We ran HSE06 hybrid DFT on an ultrathin sheet of As$_{2}$Te$_{3}$ (arsenic tritelluride) (uniaxially strained by -0.75% along a shortest lattice vector) and found that its calculated band-gap energy is 1.06 eV.
We ran HSE06 hybrid DFT on an ultrathin sheet of MoTe$_{2}$ (molybdenum ditelluride) (+6% in-plane biaxial strain) and found that its calculated band-gap energy is 0.99 eV.
We ran PBE0 on MoWSe$_{2}$Te$_{2}$ (P3m1) (ε$_{biax}$ = +2.25% in the (0001) plane, all other strains zero) and found that its calculated band-gap energy is 1.67 eV.
When Zn2SSe (P3m1) (+2.25% biaxial strain in the (0001) plane, other dimensions held) is calculated with r2SCAN meta-GGA, the calculated band-gap energy is 1.97 eV.
We ran HSE06 hybrid DFT on MgPbSeTe (R3m) and found that its calculated band-gap energy is 0.90 eV.
When ZrTiO$_{4}$ (zirconium titanate) (I$\bar{4}$m2) (biaxial ε$_{∥}$ = +1%, (001) plane) is calculated with GW (G0W0@PBEsol), the calculated band-gap energy is 3.89 eV. Experimentally, unstrained ZrTiO4 (alloy, Pbcn) has a band gap of 3.65 eV (diffuse reflectance at room temperature).
We ran HSE06 hybrid DFT on Pb$_{2}$ZrTiO$_{6}$ (PZT 50/50) (Pmm2) (ε$_{biax}$ = +2.4% in the (010) plane, all other strains zero) (remark: doubtful: the step to a band edge, which was taken from another method's bands, may not hold here) and found that its calculated band-gap energy is 3.71 eV.
When SnGe$_{2}$SiO$_{8}$ (Cmm2) is calculated with optB86b-vdW, the calculated band-gap energy is 2.18 eV.
When rock-salt potassium iodide (-1.5% strain along [110], no Poisson relaxation) is calculated with DFT-LDA, the calculated band-gap energy is 3.71 eV. Experimentally, unstrained KI (Fm-3m) has a band gap of 6.17 eV.
When La$_{8}$N$_{4}$S$_{3}$Se$_{3}$ (Pm) (ε$_{biax}$ = -2.25% in the (001) plane, all other strains zero) is calculated with HSE06@PBE, the calculated band-gap energy is 1.79 eV.
We ran BLYP on AlScYN$_{3}$ (Imm2) and found that its calculated band-gap energy is 0.76 eV.
When Al$_{2}$GaIn$_{2}$Sb$_{5}$ (R3m) (-0.5% uniaxial strain parallel to [1$\bar{1}$00]) is calculated with PBE+D3, the calculated band-gap energy is 0.00 eV.
When chernovite (yttrium arsenate) is calculated with PBE0@PBE, the calculated band-gap energy is 6.40 eV.
We ran HSE06@PBE on Bi$_{2}$Te$_{3}$ (bismuth telluride) (R$\bar{3}$m) (ε$_{biax}$ = +1.6% in the (0001) plane, all other strains zero) and found that its calculated band-gap energy is 0.50 eV. In experiments on unstrained Bi2Te3 (R-3m), the band gap is 0.14 eV (298 K, indirect).
When SnZrBa$_{2}$O$_{6}$ (Fm$\bar{3}$m) is calculated with PBE0@PBE, the calculated band-gap energy is 6.68 eV. In the lab, BaZr0.5Sn0.5O3 (alloy, Pm-3m) shows a band gap of 4.2 eV (UV-vis diffuse reflectance at room temperature).
When an ultrathin sheet of Pb$_{2}$SSe (+0.5% in-plane biaxial strain) is calculated with r2SCAN meta-GGA, the calculated band-gap energy is 1.71 eV.
When ilmenite-type NiMnO$_{3}$ (+4.5% strain along [1$\bar{1}$00], no Poisson relaxation) is calculated with DFT (PBE) (remark: not the ground state), the calculated band-gap energy is 0.33 eV. In the lab, NiMnO3 (rhombohedral, R-3) shows a band gap of 2.2 eV (nanostructure, UV-visible absorption).
When AlGa$_{2}$InO$_{6}$ (R3) (biaxial ε$_{∥}$ = +2.4%, (0001) plane) is calculated with HSE06@PBE, the calculated band-gap energy is 3.87 eV.
We ran DFT (PBE) on CuMgPCl (Pmm2) (under 3 GPa) and found that its calculated band-gap energy is 0.00 eV.
We ran HSE06@PBE on Al$_{2}$LuYO$_{6}$ (P$\bar{3}$m1) (biaxial ε$_{∥}$ = +0.8%, (0001) plane) and found that its calculated band-gap energy is 5.28 eV.
When PbSnSi$_{2}$Ge$_{4}$ (I$\bar{4}$) is calculated with HSE06 hybrid DFT, the calculated band-gap energy is 0.48 eV.
We ran DFT (PBE) on HfCa$_{2}$O$_{4}$ (Pbam) and found that its calculated band-gap energy is 3.85 eV.
When GeSi$_{3}$ (Cm) (-0.5% uniaxial strain parallel to [100]) is calculated with GFN1-xTB (tight binding), the calculated band-gap energy is 0.48 eV.
When Ga$_{4}$ScYN$_{6}$ (Cm) (biaxial ε$_{∥}$ = -0.8%, (100) plane) is calculated with B3LYP, the calculated band-gap energy is 4.38 eV.